Computed values

Q: What does DFT (PBEsol) give for BaAlGe (P-6m2)?
A: The volume is 27.5 Å³/atom.

Q: What does DFT-LDA give for tetragonal Zn₃Zr (I4/mmm)?
A: The volume is 15.4 Å³/atom.

Task: estimate the SevenNet-0 (machine-learned potential) result for monoclinic GeNi₄Si₃ (Pm) (+2% uniaxial strain parallel to [010]).
Answer: volume 12.6 Å³/atom

Q: What does DFT-LDA give for cubic Pd (Fm3̄m)?
A: The volume is 14.1 Å³/atom.
Experimentally, it has a volume of 14.75 Å³/atom (diffraction).